Computed values

rutile niobium(IV) oxide
functional: WC
density of states within about 0.2 eV of the Fermi level: 0.510 states/eV per atom

MgBi₂O₆ (P4₂/mnm, No. 136), under uniaxial strain of +3% in the [110] direction
functional: B3PW91
theoretical band gap: 1.26 eV
experiment: unstrained MgBi2O6 (trirutile, P42/mnm): band gap 1.66 eV (powder, UV-Vis diffuse reflectance)

rock-salt zinc telluride
functional: LDA
Poisson's ratio (Hill average): 0.318
longitudinal speed of sound in a polycrystal: 3.885 km/s
transverse speed of sound in a polycrystal: 2.009 km/s
elastic Debye temperature: 239.8 K
experiment: ZnTe (F-43m): Poisson's ratio 0.3, longitudinal speed of sound 3.8 km/s (298 K), Debye temperature 219.3 K (calorimetric, extrapolated to 0 K)

BiS2 (C2/m), -1.6% uniaxial strain along [001]
functional: evGW0@r2SCAN
theoretical smallest direct gap: 1.754 eV

AuInGeSe₂S₂ (C2, No. 5), uniaxial strain ∥ [100]: +1.6%, transverse dimensions constant
functional: HSE06
theoretical smallest direct gap: 1.754 eV
energy relative to the unstrained cell: 1.461 meV/atom
uniaxial stress, positive in tension: 1.268 GPa

LiYBr4 (P2/m), +1% uniaxial strain along [010]
functional: HSE06+D3
longest distance from Y to its first shell of neighbours: 2.826 Å
mean transverse strain: -0.284 %

vanadium(IV) telluride (VTe₂) (P6̄m2, No. 187), magnetic ordering: ferromagnetic
functional: rev-vdW-DF2
volume: 26.0 Å³/atom
experiment: VTe2 (C2/m): volume 24.47 Å³/atom (diffraction)

CFN (Imm2, No. 44)
functional: HSE03
theoretical band gap: 7.29 eV

Hg₂TlAlCl₄ (Cm, No. 8)
functional: AM05
remark: doubtful: it relaxed to a cell whose proportions differ from the given one's by over 8%
volume: 28.3 Å³/atom

InGaPSb (R3m, No. 160), under uniaxial strain of -1.5% in the [112̄0] direction
functional: SevenNet-l3i5+D3(BJ) (machine-learned potential)
volume: 26.9 Å³/atom

ordered Ge₀.₈Si₀.₂C (R3m, No. 160)
functional: LDA
density of states within about 0.2 eV of the Fermi level: 0.158 states/eV per atom

Pb₂TiTaO₆ (P4/mmm, No. 123)
functional: PBEsol+DMFT
largest lasting moment of a d shell in the paramagnet: 0.269 μB
largest instantaneous moment of a d shell: 1.268 μB
mass enhancement of the quasiparticles: 1.355

Cs2MgClI3 (Immm)
functional: r²SCAN
remark: doubtful
hole mass (harmonic mean over directions): 4.319 m_e

PdGeO3 (C2/m)
functional: rev-vdW-DF2
mean electron effective mass: 1.38 m_e

BeCdZnSe₃ (Imm2, No. 44)
functional: M06-SX
theoretical band gap: 2.68 eV

C12H8AuN5O3 (C2), +1.5% biaxial strain in the (001) plane
functional: r2SCAN+D3(BJ)
remark: doubtful
mean electron effective mass: 3.65 m_e

LaCoNiAs2 (P4/nmm)
functional: r²SCAN
lattice constant a: 4.217 Å
lattice constant c: 9.417 Å
density: 8.058 g/cm³
mean distance to the nearest neighbour: 2.544 Å

IrPdNi₄Ge₄Si₂ (I4mm, No. 107), (100) plane strained biaxially by +2.4%, remaining dimensions unchanged
functional: r²SCAN
mean distance to the nearest neighbour: 2.400 Å
shortest distance from Si to its first shell of neighbours: 2.322 Å
longest distance from Si to its first shell of neighbours: 2.763 Å

Hf₃VCo₄ (P4/mmm, No. 123)
functional: r²SCAN
net magnetic moment: 0.63 μB/atom

GePb₂C₂Sn (I4̄m2, No. 119)
functional: PET-OMat-S (machine-learned potential)
formation energy: 0.96 eV/atom

HCl (Pnma)
functional: LDA
theoretical band gap: 5.51 eV

Fe2Pt3Pd2 (C2/m), spins parallel
functional: AM05
net magnetic moment: 1.03 μB/atom

ScTiNO₂ (Imma, No. 74)
functional: PBEsol
lowest optical phonon at the zone centre (negative if imaginary): -298.9 cm⁻¹
reflectance at 589 nm: 34.58 %
refractive index at 589 nm: 3.629
extinction coefficient at 589 nm: 0.872
refractive index at 193 nm: 2.053
extinction coefficient at 193 nm: 1.740

W₂ReSSe₅ (Cm, No. 8)
functional: rev-vdW-DF2
density of states within about 0.2 eV of the Fermi level: 0.405 states/eV per atom